{"formula": "ordered In₀.₅Ga₀.₅P₀.₅As₀.₅(112̄0) surface", "sg": "R3m, rhombohedral", "case": "8.3-Å-thick slab", "xc": "DFT-PBE", "γ_surf [J m⁻²]": 0.43}
{"formula": "CeNi₂GaP (cerium nickel gallium phosphide)", "sg": "Fmm2, orthorhombic", "xc": "DFT-PBE", "DOS near EF (about ±0.4 eV) [states/eV per atom]": 1.537}
{"formula": "CoSi2", "sg": "R-3m", "case": "under -1% of biaxial strain in the (111) plane", "xc": "DFT-PBEsol", "DOS near EF (about ±0.4 eV) [states/eV per atom]": 0.364}
{"formula": "ordered W₀.₇₅Mo₀.₂₅S₂", "sg": "P6̄m2, hexagonal", "case": "neutral S monovacancy (site 2 of 4), calculated in a cell of 48 atoms", "xc": "PBE0@PBE", "theoretical widest DOS gap near the Fermi level EF [eV]": 1.582, "theoretical energy of the lowest unoccupied state relative to the highest occupied state [eV]": 1.582, "observed": "W0.75Mo0.25S2 (alloy, P63/mmc): optical gap = 1.9 eV (1 layer, reflectance contrast at room temperature)"}
{"formula": "YAl₃P₃N", "sg": "Cm, monoclinic", "xc": "DFT-PBEsol", "directionally averaged hole effective mass (harmonic mean) [m_e]": 0.483, "energy of mixing ΔE_mix (reference states: YAl₃N₄ and YAl₃P₄, both in space group Cm) [meV per atom]": -85.95}
{"formula": "cubic gallium monoarsenide(110) surface", "case": "10.1-Å-thick slab", "xc": "DFT-PBEsol", "mean nearest-neighbor separation [Å]": 2.450, "film thickness (nucleus to nucleus) [Å]": 8.521, "minimum atomic pair distance r_min [Å]": 2.432}
{"formula": "HfCl4", "sg": "P2/c", "xc": "DFT-PBE", "remark": "doubtful: it includes the strain energy of another functional's geometry", "enthalpy of formation [eV atom⁻¹]": -1.93, "observed": "formation enthalpy = -991.6 kJ/mol"}
{"formula": "ordered ZnS₀.₅Se₀.₅(112̄0) surface", "sg": "P3m1, trigonal", "case": "7.7-Å-thick slab", "xc": "HSE06@PBE", "theoretical direct band gap [eV]": 3.566}
{"formula": "TaSSe", "sg": "R3m, rhombohedral", "case": "2D form, 3 monolayers", "xc": "DFT (LDA)", "remark": "doubtful", "work function [eV]": 6.06}
{"formula": "SnOS", "sg": "P2₁3, cubic", "case": "Ta atom occupying a Sn lattice site, on 1 of 8 sublattice sites", "xc": "PET-OMat-S (machine-learned potential)", "substitutional energy [eV]": -3.63}
{"formula": "InBN₂", "sg": "Cm, monoclinic", "xc": "DFT-PBEsol", "DOS near EF (about ±0.4 eV) [states/eV per atom]": 0.041}
{"formula": "ordered SrHf₀.₅Ti₀.₅O₃", "sg": "I4/m, tetragonal", "xc": "PBE+U", "conduction-band effective mass [m_e]": 0.78}
{"formula": "2H-chromium diselenide", "case": "neutral Cr monovacancy, 24-atom simulation cell, +1% equibiaxial strain parallel to (0001)", "xc": "rev-vdW-DF2", "average outward breathing displacement of the defect's nearest neighbours [Å]": 0.046, "maximum host-atom displacement Δr_max [Å]": 0.073}
{"formula": "MgCdZnS₃ (magnesium cadmium zinc sulfide)", "sg": "P3m1, trigonal", "case": "neutral Mg-on-Zn antisite defect, 24-atom cell, μi = μi(pure element)", "xc": "DFT-PBEsol", "E_f [eV]": -1.30}
{"formula": "In₃PAsSb(010) surface", "sg": "Cm, monoclinic", "case": "6.5-Å-thick slab", "xc": "PW91", "ionization potential (IP) [eV]": 4.87}
{"formula": "Ge3Si7C2", "sg": "Cm", "xc": "GFN1-xTB (tight binding)", "bulk modulus B [GPa]": 101}
{"formula": "orthorhombic germanium(II) selenide", "xc": "SCAN", "theoretical energy band gap [eV]": 0.76, "observed": "band gap = 1.16 eV (orthorhombic)"}
{"formula": "GeSi3", "sg": "P2/m", "case": "(001) surface, 20.3 Å film, hydrogen-capped", "xc": "DFT-PBE", "theoretical direct band gap [eV]": 0.576}
{"formula": "tin(II) oxide (SnO)", "sg": "Pmn2₁, orthorhombic", "case": "2D form, 3 monolayers", "xc": "PBE+D3(BJ)", "electron affinity [eV]": 3.29, "observed": "SnO (P4/nmm): electron affinity = 3.8 eV (printed film about 4 nm thick, UPS)"}
{"formula": "Ba2SrHf3O9", "sg": "Cmmm", "case": "Cl substituting for O (site 4 of 4), 1 in 18", "xc": "optB88-vdW", "remark": "doubtful", "net spin magnetic moment per cell [Bohr magnetons]": 0.001, "maximum site-projected spin moment [Bohr magnetons]": 0.000}
{"formula": "PbSi₅C₆", "sg": "Pm, monoclinic", "case": "neutral Si monovacancy (site 3 of 5), 24-atom cell, μi = μi(pure element)", "xc": "PBE+D3(BJ)", "remark": "doubtful: it includes the strain energy of another functional's geometry", "E_f [eV]": 6.15}
{"formula": "wurtzite CdO", "sg": "P63mc", "case": "(11-20) surface, 3.6 Å film", "xc": "HSE03", "theoretical energy band gap [eV]": 2.32, "observed": "bulk CdO (Fm-3m): optical gap = 2.2 eV"}
{"formula": "BiNbTe₃Se", "sg": "Pmn2₁, orthorhombic", "xc": "DFT (LDA)", "remark": "doubtful: it includes the strain energy of another functional's geometry", "energy of mixing ΔE_mix (reference states: BiNbTe₄ and BiNbSe₄, both in space group Pmn21) [meV per atom]": 9.763}
{"formula": "Ge3Si7", "sg": "Cm", "case": "Ga substituting for Si (site 6 of 7), 1 in 21", "xc": "PET-OMAD-S (machine-learned potential)", "substitutional energy [eV]": 0.28}
{"formula": "In3GaSe3S", "sg": "P3m1", "case": "neutral Ga vacancy, 32-atom cell", "xc": "PBE+D3(BJ)", "average outward breathing displacement of the defect's nearest neighbours [Å]": -0.549, "maximum host-atom displacement Δr_max [Å]": 1.185}
{"formula": "luzonite Al₀.₂₅Ga₀.₇₅As", "xc": "DFT-PBEsol", "atomic volume [Å^3/atom]": 22.7}
{"formula": "moissanite-6H (carborundum)", "case": "Bi atom occupying a Si lattice site (site 1 of 3), on 1 of 24 sublattice sites", "xc": "DFT-PBEsol", "remark": "doubtful", "substitutional energy [eV]": 6.12}
{"formula": "Ga3AlIn2N6", "sg": "P31m", "xc": "SevenNet-l3i5 (machine-learned potential)", "atomic volume [Å^3/atom]": 12.9}
{"formula": "GeBiSbSe₄", "sg": "R3m, rhombohedral", "case": "Sn atom occupying a Bi lattice site, on 1 of 4 sublattice sites", "xc": "DFT-PBEsol", "theoretical widest DOS gap near the Fermi level EF [eV]": 0.268, "theoretical energy of the lowest unoccupied state relative to the highest occupied state [eV]": 0.000}
{"formula": "ordered Zn₀.₂₅Cd₀.₇₅Se", "sg": "I4̄2m, tetragonal", "case": "2D form, 1 layer thick", "xc": "PBE+D3(BJ)", "conduction-band effective mass [m_e]": 0.34}
{"formula": "ordered CoAs₀.₅Sb₀.₅(010) surface", "sg": "Cm, monoclinic", "case": "16.4-Å-thick slab", "xc": "DFT (LDA)", "work function [eV]": 5.01}
{"formula": "LaNi₂SnSi (lanthanum nickel tin silicide)", "sg": "I4mm, tetragonal", "case": "(100) facet, 8.5-Å-thick slab", "xc": "DFT (LDA)", "remark": "doubtful: it includes the strain energy of another functional's geometry", "γ_surf [J m⁻²]": 1.42}